Calculated properties

Formula  Space group  Case  Method  Result  measured
Ca2ScPt7P3  I-4m2  -  DFT (PBEsol)  phonon-limited resistivity along the most conductive direction at 300 K 40.71 uOhm cm; ratio of the resistivity along the least conductive direction to that along the most conductive 2.98; phonon-limited electrical resistivity at 77 K from the Ziman formula 8.77 uOhm cm; temperature coefficient of the phonon-limited resistivity at 300 K 0.367 % per K; electron mean free time in the Drude model at 300 K 14.9 fs; plasma frequency (PBEsol) 2.51 eV  -
BaPtGaSn₂(112) slab  I4mm  -  DFT (r2SCAN)  specific surface energy 0.71 J m⁻²  -
Hf₄AlP(001) slab  I422  -  DFT (r2SCAN)  specific surface energy 2.19 J m⁻²  -
CaLaCrMoO₆(010) slab  Pc  -  DFT (r2SCAN)  specific surface energy 1.38 J m⁻²  -
Cu₂Ga₂SeS₃  C2  temperature: 300, mass of: Ga, mass: 27.0  Boltzmann equation in r2SCAN, with Ga's mass set to 27  directionally averaged κ_L at 300 K from the r2SCAN phonon BTE with one element's mass altered 7.03 W m-1 K-1; r2SCAN Boltzmann-transport lattice thermal conductivity κ_l along the best-conducting direction at 300 K after mass substitution on one element 7.75 W m-1 K-1; r2SCAN BTE phonon thermal conductivity κ_ph in the direction of poorest heat conduction at 300 K, with one element assigned a different mass 6.05 W m-1 K-1; ratio of κ_ph along the most conductive direction to that along the least conductive at 300 K with one element assigned a different mass (Boltzmann transport, r²SCAN meta-GGA) 1.28; isotopically pure average lattice thermal conductivity at 300 K (r2SCAN, BTE, one element's mass changed) 7.08 W m-1 K-1; mean phonon Γ/ω at 300 K (r2SCAN BTE, atomic mass of one species altered) 2.42 %  -
BiCuP₂Se₆  P-31c  -  r2SCAN+rVV10  V/N 24.6 Å3/atom  volume 24.57 Å³/atom (293 K, diffraction)
langasite-type Ba₃Ga₃TaSi₂O₁₄  -  temperature: 300  hybrid DFT (HSE06)  phonon thermal conductivity along c at 300 K from Boltzmann transport calculations with the HSE06 hybrid functional 3.53 W m-1 K-1  -
Sc5SbTe4  R-3m  -  DFT (r2SCAN)  intrinsic resistivity at 300 K 42.4 uOhm cm  -